| compound | symmetry | method | volume per atom [Å3/atom] | experiment |
|---|---|---|---|---|
| Au5BO4 | P1 | DFT (r2SCAN) | 15.1 | - |
| K2CaY2Te5 | R3m | r²SCAN+rVV10 | 34.7 | - |
| BaMg2Sn | Pnma | DFT (r2SCAN) | 30.7 | - |
| half-Heusler ScNiSb | F-43m | DFT (r2SCAN) | 18.7 | - |
| MgSnSe | P-3m1 | r²SCAN+rVV10 | 27.9 | - |
| FeSbO4 | Pnc2 | r²SCAN+U | 10.9 | - |
| GeS2 | Ibam | DFT (r2SCAN) | 28.3 | GeS2 (I-42d): volume 22.88 Å³/atom (diffraction) |
| Zr2AgSi | P2/m | DFT (r2SCAN) | 18.9 | - |
| TiSeF8 | P21 | r²SCAN+rVV10 | 14.1 | - |
| Fe6Ni2N | P4/mmm | DFT (r2SCAN) | 11.3 | - |
| Ba2SnGeO6 | R-3m | DFT (r2SCAN) | 13.0 | - |
| Ba3ScRhBi4 | C2/m | DFT (r2SCAN) | 34.3 | - |